CrTa3S6 (P6322): calculated and measured properties

### Net moment
| source | value | notes |
|---|---|---|
| r2SCAN+rVV10 | 0.303 μB/atom | calculated |
| r2SCAN | 0.304 μB/atom | calculated |
| experiment | 0.282 μB | saturation moment per atom, single crystal, 2 K, M(H) magnetometry |
| experiment | 0.28 μB | saturation moment per atom, magnetometry |

### Band gap
| source | value | notes |
|---|---|---|
| HSE06 | 0.00 eV | calculated |
| r2SCAN | 0.00 eV | calculated |
| r2SCAN+rVV10 | 0.00 eV | calculated |
| experiment | 0 eV | metallic, no gap |